Computed values

formula  space group  case  theory  remark  result  experiment
Li2Hf3N4  P63/mmc  -  DFT (r2SCAN)  -  density 10.51 g/cm³; energy above competing phases 11 meV/atom; cohesive energy 6.21 eV/atom; states at Fermi level 0.07 per eV per atom  -
PaSbO4  Pna21  -  DFT (r2SCAN)  -  density 6.94 g/cm³; energy above competing phases 33 meV/atom; cohesive energy 6.18 eV/atom  -
KMg4Te4I  P213  -  r²SCAN+rVV10  -  shear modulus 12 GPa; Young's modulus 31 GPa  -
ZrGeSb  P4/nmm  -  DFT (PBEsol)  -  density 7.69 g/cm³; states at Fermi level 0.33 per eV per atom  -
BaSrZnTeO6  P42/nnm  -  hybrid DFT (HSE06)  -  calculated band gap 3.01 eV  -
Dion–Jacobson layered perovskite CsBa2Ta3O10  -  -  DFT (r2SCAN)  -  mean surface energy of the equilibrium shape 0.52 J/m²; share of the equilibrium shape on its main form of face 64 %; flatness of the equilibrium shape 3.46; elongation of the equilibrium shape 1; sphericity of the equilibrium shape 0.70; formation energy of a 5 nm particle -3.085 eV per atom  -
cubic pyrochlore calcium pyrotantalate  -  -  DFT (r2SCAN)  without LO-TO splitting  highest zone-center phonon frequency 910 cm-1  -
NdSb5O12  R-3m  (10-14) surface  DFT (r2SCAN)  with the H2O split  adsorption energy of H2O on a metal or metalloid ion -2.64 eV  -
Ag10Si4O13  P-1  -  DFT (r2SCAN)  -  bulk modulus 73 GPa  -
Mn5Si3-type Zr5Si3  P63/mcm  -  DFT (r2SCAN)  -  calculated band gap 0.00 eV  band gap = 0 eV (a metal, no gap)
NaAlSe2  I-42d  -  DFT (r2SCAN)  -  bulk modulus 33 GPa  -
Mg3Ga12As14  P3m1  -  DFT (r2SCAN)  -  formation energy -0.47 eV/atom  -
(110) Gd2CrMo2O12 surface  Pba2  -  the study of adsorption in HSE06+D4 (starting from r²SCAN's structures)  -  adsorption energy of H by HSE06+D4 -1.46 eV  -
Na2In3Sn2B4N4  P-6m2  -  DFT (PBEsol)  -  density 4.06 g/cm³; energy above competing phases 109 meV/atom; states at Fermi level 0.20 per eV per atom  -
Tl2ReO5  P3  -  DFT (r2SCAN)  -  formation energy -1.39 eV/atom  -
Au2Ti4N3  P-3m1  -  DFT (r2SCAN)  -  density 9.59 g/cm³; cohesive energy 5.85 eV/atom; states at Fermi level 0.26 per eV per atom  -
CsCd2F5·2H2O  Immm  -  hybrid DFT (HSE06)  -  calculated least direct gap 5.82 eV  -
BaMn3Co8Si3P2  P4/mmm  -  DFT (r2SCAN)  -  shear modulus 85 GPa; Young's modulus 211 GPa  -
Sc2B2I  P63/mmc  -  DFT (r2SCAN)  -  bulk modulus 103 GPa  -
(110) Cu12Si surface  Im-3  -  DFT (r2SCAN)  -  work function 4.48 eV  -
Al15Ti8NbO40  Pm  -  hybrid DFT (HSE06)  the magnetic order is undecided  largest atomic moment 0.60 μB; magnetisation 0.04 T  -
wolframite-type MnMoO4  P2/c  -  r²SCAN+U  -  density 5.20 g/cm³; energy above competing phases -78 meV/atom  MnMoO4 (monoclinic, C2/m): density = 4.05 g/cm³ (298 K)
(0001) Pr2Ni15 surface  R-3m  -  learned potential, on a structure that it relaxed and DFT didn't  -  adsorption energy of C by a learned potential, on a structure that it relaxed and DFT didn't 2.10 eV; adsorption energy of O by a learned potential, on a structure that it relaxed and DFT didn't 0.24 eV; adsorption energy of C less that of O by a learned potential, on a structure that it relaxed and DFT didn't 1.86 eV  -
La3Lu3MoSb2  P-62m  -  DFT (r2SCAN)  -  density 8.00 g/cm³; energy above competing phases 30 meV/atom; cohesive energy 4.62 eV/atom; states at Fermi level 0.71 per eV per atom  -
Ca6TiO8  Fm-3m  -  DFT (r2SCAN)  -  volume 13.9 Å³/atom  -
SrLa12Sn2TcO24  R-3  -  HSEsol  -  volume 16.8 Å³/atom  -
LaB2C2  P4/mbm  -  DFT (PBEsol)  -  volume 11.3 Å³/atom  volume = 11.55 Å³/atom (diffraction)
KBaSrYTi4O12  Amm2  -  hybrid DFT (HSE06)  -  volume 12.8 Å³/atom  -
(106) ZrGeSi surface  I41/amd  -  DFT (r2SCAN)  -  surface energy 1.42 J/m2  -
(010) Sr7Sn23Sb2O32 surface  P1  -  DFT (r2SCAN)  -  surface energy 0.34 J/m2  -
MgBe3TeSe3  Pmn21  carriers: holes  HSE06 with spin-orbit coupling where it matters, averaged at 300 K, over all directions  -  mean hole mass in HSE06 0.62 mₑ  -
SrCaMgSi2O7  Cmm2  -  DFT (r2SCAN)  -  formation energy -3.23 eV/atom  -